Calculations on ordered WSe1.5S0.5 (#8) (+2.4% biaxial strain in the (001) plane) with r²SCAN+D3(BJ) yield a lattice constant a of 11.59 Å, a lattice constant b of 6.689 Å, a lattice constant c of 7.462 Å, a density of 8.516 g/cm³, a mean distance to the nearest neighbour of 2.482 Å and a shortest distance from W to its first shell of neighbours of 2.419 Å.
With DFT (PBEsol), we obtain for NiCo4Fe5 (#65) (+2.4% biaxial strain in the (001) plane) a lattice constant a of 4.035 Å, a lattice constant b of 20.15 Å, a lattice constant c of 2.731 Å, a density of 8.581 g/cm³, a mean distance to the nearest neighbour of 2.429 Å and a shortest distance from Fe to its first shell of neighbours of 2.426 Å.
Calculations on Al2NP (#156) (-3% biaxial strain in the (0001) plane) with DFT (PBE) yield a lattice constant a of 3.383 Å, a lattice constant c of 5.886 Å, a density of 2.817 g/cm³, a mean distance to the nearest neighbour of 2.019 Å, a shortest distance from Al to its first shell of neighbours of 1.909 Å and a longest distance from Al to its first shell of neighbours of 2.020 Å.
With DFT (PBEsol), we obtain for Sc2InGaO6 (P-6m2) a lattice constant a of 3.412 Å, a lattice constant c of 11.87 Å, a density of 5.140 g/cm³ and a mean distance to the nearest neighbour of 2.031 Å.
Calculations on Ti3Sr2BaO9 (#123) with DFT (PBEsol) yield a lattice constant a of 3.922 Å, a lattice constant c of 11.76 Å, a density of 5.508 g/cm³, a mean distance to the nearest neighbour of 2.114 Å, a shortest distance from Ba to its first shell of neighbours of 2.773 Å and a longest distance from Ba to its first shell of neighbours of 2.822 Å.
With PBE+D3(BJ), we obtain for cuprous aluminum tetrachloride (#10) a lattice constant a of 5.767 Å, a lattice constant b of 3.463 Å, a lattice constant c of 6.250 Å, a density of 3.092 g/cm³, a mean distance to the nearest neighbour of 2.349 Å and a β of the conventional cell of 91.93 °.
Calculations on VTiPb2S6 (#25) (+0.8% biaxial strain in the (001) plane) with DFT (LDA) yield a lattice constant a of 4.658 Å, a lattice constant b of 9.244 Å, a lattice constant c of 4.887 Å, a density of 5.567 g/cm³, a mean distance to the nearest neighbour of 2.347 Å and a shortest distance from V to its first shell of neighbours of 2.055 Å.
Experiment gives Ge (P63/mmc) a = 3.99, c = 13.107 Å (4-layer polytype, powder X-ray diffraction refinement). Experiment gives Ge (Fd-3m) a density of 5.323 g/cm³ (at STP). Calculations on 4H-germanium with DFT (PBE) yield a lattice constant a of 4.068 Å, a lattice constant c of 13.31 Å, a density of 5.056 g/cm³ and a mean distance to the nearest neighbour of 2.488 Å.
With DFT (PBEsol), we obtain for zinc-blende Sn0.5Ge0.5 a lattice constant a of 6.109 Å, a density of 5.574 g/cm³, a mean distance to the nearest neighbour of 2.645 Å, a shortest distance from Ge to its first shell of neighbours of 2.645 Å and a longest distance from Ge to its first shell of neighbours of 2.645 Å.
Calculations on Si2GeO6 (C222) (+1.5% biaxial strain in the (100) plane) with DFT (PBEsol) yield a lattice constant a of 5.095 Å, a lattice constant b of 9.219 Å, a lattice constant c of 5.780 Å, a density of 2.749 g/cm³, a mean distance to the nearest neighbour of 1.644 Å and a strain normal to the (100) plane of -1.487 %.
As measured, unstrained CuGaO2 (R-3m) has a density of 6.034 g/cm³ (X-ray). With rev-vdW-DF2, we obtain for CuGaO2 (Cmc21) (+1.5% biaxial strain in the (010) plane) a lattice constant a of 3.250 Å, a lattice constant b of 5.764 Å, a lattice constant c of 10.15 Å, a density of 5.776 g/cm³, a mean distance to the nearest neighbour of 1.894 Å and a shortest distance from O to its first shell of neighbours of 1.841 Å.
Experiment gives unstrained BiOF (zavaritskite, P4/nmm) a density of 9.21 g/cm³ (from X-ray cell). With DFT (PBEsol), we obtain for bismuth oxyfluoride (#166) (-2.4% biaxial strain in the (0001) plane) a lattice constant a of 3.871 Å, a lattice constant c of 20.73 Å, a density of 9.039 g/cm³, a mean distance to the nearest neighbour of 2.346 Å, a shortest distance from Bi to its first shell of neighbours of 2.280 Å and a longest distance from Bi to its first shell of neighbours of 2.825 Å.